1. intermetallic CaPt₂Zn₃ in P6/mmm, no. 191: DFT-LDA volume 16.4 Å³/atom
2. RbLiTeF6 in P312: hybrid DFT (HSE06) volume 18.1 Å³/atom
3. Ba3BeN2S in P4/mmm: DFT (r2SCAN) volume 24.4 Å³/atom
4. SrPtSi2 in R-3m: BEEF-vdW volume 21.0 Å³/atom
5. CaSrICl₃ in R3m, no. 160: revTPSS (remark: doubtful: it relaxed to a cell whose proportions differ from the given one's by over 8%) volume 33.7 Å³/atom
6. MoWSe₂Te₂ in P3m1, no. 156: rVV10 volume 23.9 Å³/atom
7. SrAg₂SeTe in P3m1, no. 156: PET-OMAD-S (machine-learned potential) volume 25.9 Å³/atom
8. Al₂Ga₂SbAs₃ in Pmm2, no. 25: optB88-vdW volume 25.7 Å³/atom
9. TaWMo₂N₄ (tantalum tungsten molybdenum nitride) in P-3m1, no. 164: SevenNet-0 (machine-learned potential) volume 10.5 Å³/atom
10. Zn₄SeTe₃ in Cmmm, no. 65: PET-OMat-S (machine-learned potential) volume 23.1 Å³/atom
11. CsBiS₂ (cesium bismuth sulfide) in R3m, no. 160: DFT (PBEsol) volume 29.7 Å³/atom
12. intermetallic Cr₂W in Fmmm, no. 69: BEEF-vdW volume 13.2 Å³/atom
13. intermetallic Hf₂AgIn in P4/mmm, no. 123: rSCAN volume 20.2 Å³/atom
14. intermetallic MoCu₆Al in P4/mmm, no. 123: DFT (PBEsol) volume 12.4 Å³/atom
15. Pb₂CuO₂F₂ in I4/mmm, no. 139: DFT-LDA volume 14.0 Å³/atom
16. SrK2SiS3Se in P1: PET-MAD-S 1.6 (machine-learned potential) volume 26.9 Å³/atom
17. AgScZr2 in P4mm: DFT-LDA volume 20.2 Å³/atom
18. CsRbK2Au2P2 in Pm: hybrid DFT (HSE06) volume 31.3 Å³/atom
19. Lu₂YAlO₆ (lutetium yttrium aluminum oxide) in R-3, no. 148: DFT (r2SCAN) volume 12.3 Å³/atom
20. intermetallic ZnPdNiIn in F-43m, no. 216: SevenNet-l3i5 (machine-learned potential) volume 15.2 Å³/atom
21. CsPdBr₃ (cesium palladium bromide) in C2/m, no. 12, +1.5% biaxial strain in the (100) plane: r²SCAN+D3(BJ)-ATM volume 36.6 Å³/atom
22. Sc3N2 in P-3m1: HSEsol+SOC volume 13.7 Å³/atom
23. BaSe3 in P-421m: DFT (PBEsol) volume 26.9 Å³/atom; vs observed: volume = 28.15 Å³/atom (diffraction)
24. intermetallic SrCaPt₃Zn in R3m, no. 160, at 20 GPa: DFT (r2SCAN) volume 16.8 Å³/atom